Computed values

Calculations on PbAl2HfO6 [R32] with SevenNet-0 (machine-learned potential) yield a V/N of 10.7 Å³/atom.

With DFT (PBE), we obtain for YSc2N3 [Cmcm] (uniaxial strain ε = -2.25% along [010]) a V/N of 14.7 Å³/atom.

With DFT (PBE), we obtain for SrNi2Sn2 [P4/nmm] a V/N of 21.2 Å³/atom.

Calculations on SnGeSi [Pmm2] (uniaxial strain ε = -0.75% along [001]) with SCAN yield a V/N of 25.4 Å³/atom.

Calculations on Mg6CdZnO8 [P4/mmm] ((001) in-plane biaxial strain of +1.5%) with PET-MAD-S 1.6 (machine-learned potential) yield a V/N of 10.2 Å³/atom.

Calculations on layered perovskite Cs3Sb2Br9 with PET-OMat-S (machine-learned potential) yield a V/N of 41.1 Å³/atom. As measured, it has a volume of 37.80 Å³/atom (diffraction).

Calculations on Zr7NbC4 [R3m] with DFT (PBE) yield a V/N of 16.9 Å³/atom.

With DFT (PBE), we obtain for LaPb2TaO6 [Amm2] a V/N of 18.7 Å³/atom.

Calculations on Hg2Mn3O8 [C2/m] with WC yield a V/N of 11.4 Å³/atom.

Calculations on Al2Ga2P3As [Pm] (uniaxial strain ε = -0.8% along [100]) with DFT (PBE) yield a V/N of 21.7 Å³/atom.

With SCAN, we obtain for rock salt GeSe [Fm-3m] a V/N of 22.0 Å³/atom. When GeSe (Pnma) is measured, the volume is 22.57 Å³/atom (diffraction).

With PET-OMAD-S (machine-learned potential), we obtain for hexagonal WSi2 a V/N of 13.3 Å³/atom. In experiments on WSi2 (I4/mmm), the volume is 13.48 Å³/atom (diffraction).

Calculations on NbMoAl10 [R-3] (uniaxial strain ε = -3% along [0001]) with PET-OMat-S (machine-learned potential) yield a V/N of 15.8 Å³/atom.

With PET-OMat-S (machine-learned potential), we obtain for CoRuAl2 [P4/mmm] a V/N of 12.7 Å³/atom.

Calculations on ScIn2AlO6 [P-6m2] with DFT (PBE) yield a V/N of 12.2 Å³/atom.

Calculations on TaVN2 [P3m1] with PET-OMat-S (machine-learned potential) yield a V/N of 12.1 Å³/atom.